With DFT (LDA), we obtain for cubic WSiO4 (F-43m, No. 216) a cell volume per atom of 21.6 Å³/atom.
With PET-MAD-S 1.6 (machine-learned potential), we obtain for tetragonal CuH2 (P42/mnm, No. 136) a stiffness matrix element C44 of 16.82 GPa, an isotropic Poisson ratio (VRH) of 0.354, a longitudinal sound speed in the polycrystalline material of 5.183 km s⁻¹, a polycrystalline shear wave velocity of 2.465 km s⁻¹ and a θD from elastic constants of 430.5 K.
With DFT-r2SCAN, we obtain for cubic ZrCo2 (Fd-3m, No. 227) (+0.5% isotropic strain within the (001) plane) a density of states within about 0.2 eV of the Fermi energy of 1.221 states/eV per atom, an elastic strain energy of 0.654 meV per atom and an average in-plane stress (tensile positive) of 1.499 GPa.
Calculations on tetragonal Ca3ZnO4 (P4/mmm, No. 123) with DFT-PBEsol (remark: without LO-TO splitting) yield an ω_max(Γ) of 603 cm-1.
With DFT-PBEsol, we obtain for orthorhombic Ag6GaSb (Pmm2, No. 25) (-0.75% [100] uniaxial strain) a cell volume per atom of 17.5 Å³/atom.
Calculations on wurtzite mercury telluride with PET-OMAD-S (machine-learned potential) yield a stiffness matrix element C44 of 8.92 GPa, an isotropic Poisson ratio (VRH) of 0.379, a longitudinal sound speed in the polycrystalline material of 2.546 km s⁻¹, a polycrystalline shear wave velocity of 1.125 km s⁻¹ and a θD from elastic constants of 116.0 K. As measured, HgTe (F-43m) has a Poisson's ratio of 0.344 (isotropic average of measured elastic constants), a longitudinal speed of sound of 2.76 km/s (298 K) and a Debye temperature of 142.8 K (from elastic constants, limit T to 0 K).
With PET-OMat-S (machine-learned potential), we obtain for PbCaH4 (Pmn21) (remark: without LO-TO splitting) an ω_max(Γ) of 1003 cm-1.
Calculations on ZrSiCSn (P3m1) with PET-MAD-S 1.6 (machine-learned potential) yield a cell volume per atom of 18.5 Å³/atom.
With PET-MAD-S 1.6+D3(BJ) (machine-learned potential), we obtain for Hf2ZrS2Se4 (Cm) an incompressibility of 34 GPa.
With DFT-PBE, we obtain for rhombohedral ScInN2 (R-3m, No. 166) (+1.5% strain along [0001], no Poisson relaxation) (remark: without LO-TO splitting) an ω_max(Γ) of 554 cm-1.
With DFT-PBE, we obtain for orthorhombic TiNbGe2Si2 (F222, No. 22) (+2% strain along [010], no Poisson relaxation) a density of states within about 0.2 eV of the Fermi energy of 0.314 states/eV per atom, an elastic strain energy of 4.958 meV per atom and a σ (uniaxial, tension positive) of 4.826 GPa.
Calculations on HfSiC2 (P63mc) with DFT-PBEsol yield an incompressibility of 174 GPa.
Calculations on TaWB4 (P-6m2) with DFT-r2SCAN yield a density of states within about 0.4 eV of the Fermi energy of 0.216 states/eV per atom.
With DFT-PBE, we obtain for trigonal Ga3AlN3As (P3m1, No. 156) a density of states within about 0.2 eV of the Fermi energy of 0.158 states/eV per atom.
With GLLB-SC, we obtain for beta-silicon nitride a computed band gap of 7.25 eV. In the lab, Si3N4 (amorphous) shows a band gap of 5.0 eV (stoichiometric).
With MACE-MPA-0 (machine-learned potential), we obtain for monoclinic NiPdGeSi (Pm, No. 6) (+1% isotropic strain within the (100) plane) a cell volume per atom of 14.4 Å³/atom.
With r²SCAN0, we obtain for trigonal Ga5AlN6 (P3m1, No. 156) a computed band gap of 4.21 eV.
With DFT (LDA), we obtain for trigonal Co2Ag3Cu11 (P3m1, No. 156) (-2.4% strain along [0001], no Poisson relaxation) a density of states within about 0.4 eV of the Fermi energy of 0.505 states/eV per atom, a spin polarization ratio near the Fermi energy of -36.62 %, a largest local spin magnetic moment μ_spin of 1.481 Bohr magnetons, an elastic strain energy of 6.962 meV per atom and a σ (uniaxial, tension positive) of -7.769 GPa.
With r²SCAN+rVV10, we obtain for monoclinic SnCd3Se2Te2 (Pm, No. 6) (in the unit cell of SnGe3Se2Te2) a density of states within about 0.2 eV of the Fermi energy of 0.174 states/eV per atom.
Calculations on rhombohedral ScInGa2O6 (R3, No. 146) with DFT-PBEsol yield an a-axis length of 5.218 angstrom, a cell length c of 13.91 angstrom, a mass density of 6.001 g cm⁻³ and a mean nearest-neighbour (NN) spacing of 2.005 angstrom.
With Stillinger-Weber (force field), we obtain for a two-dimensional crystal of MoTe2 (molybdenum ditelluride) (isotropic in-plane strain of +2.4%) a lowest zone-centre optic mode frequency (negative when imaginary) of 117.0 cm-1.
Calculations on a two-dimensional crystal of MgTiO3 (magnesium titanate) with DFT-PBEsol yield a reciprocal of the direction-averaged inverse hole effective mass of 1.953 m₀ and a mean 2D Young's modulus of 102.9 N/m.
With DFT-PBEsol, we obtain for trigonal VSi2C2Sn (P3m1, No. 156) a mass density of 4.720 g cm⁻³, a mean nearest-neighbour (NN) spacing of 2.063 angstrom, an a-axis length of 3.234 angstrom, a cell length c of 19.40 angstrom and a mean bond length between the V site and its 4 nearest neighbours of 2.504 angstrom.
Calculations on NaCl-type calcium sulfide with DFT-PBEsol yield a mass density of 2.682 g cm⁻³, a mean nearest-neighbour (NN) spacing of 2.816 angstrom, an a-axis length of 5.632 angstrom and a mean bond length between the Ca site and its 6 nearest neighbours of 2.816 angstrom. When it is measured, the density is 2.61 g/cm³ (cubic, theoretical density) and a = 5.695 Å (powder, 298 K).
Calculations on PbCdTe2 (R3m) with DFT-r2SCAN yield an electron effective mass m* of 0.50 m₀.
Calculations on orthorhombic TaSi3C2Ge2 (Cmm2, No. 35) (pressure: 5 GPa) with TPSS yield a density of states within about 0.2 eV of the Fermi energy of 0.312 states/eV per atom.
Calculations on tetragonal SnSi3 (P-4m2, No. 115) ((001) plane strained biaxially by +3%, remaining dimensions unchanged) with DFT (LDA) yield an elastic strain energy of 21.35 meV per atom and an average in-plane stress (tensile positive) of 4.785 GPa.
Calculations on SiGe (R-3m) (-0.5% biaxial strain in the (11-20) plane) with MACE-MPA-0 (machine-learned potential) yield an elastic strain energy of 0.545 meV per atom and an average in-plane stress (tensile positive) of -0.807 GPa.
With DFT-PBEsol, we obtain for trigonal TaSiC2 (P3m1, No. 156) (-1.5% isotropic strain within the (0001) plane) a density of states within about 0.2 eV of the Fermi energy of 0.245 states/eV per atom, an elastic strain energy of 7.863 meV per atom and an average in-plane stress (tensile positive) of -6.446 GPa.
With DFT-PBE, we obtain for tetragonal Al3As2Sb (I-4m2, No. 119) an electron effective mass m* of 0.11 m₀.
With PET-OMat-S (machine-learned potential), we obtain for monoclinic NiCoB2 (P21/m, No. 11) an E_f of -0.31 eV per atom.
With HSE06@PBE, we obtain for a sheet of InGaSe2 (+4.8% biaxial strain in its plane) an IP of 6.17 eV.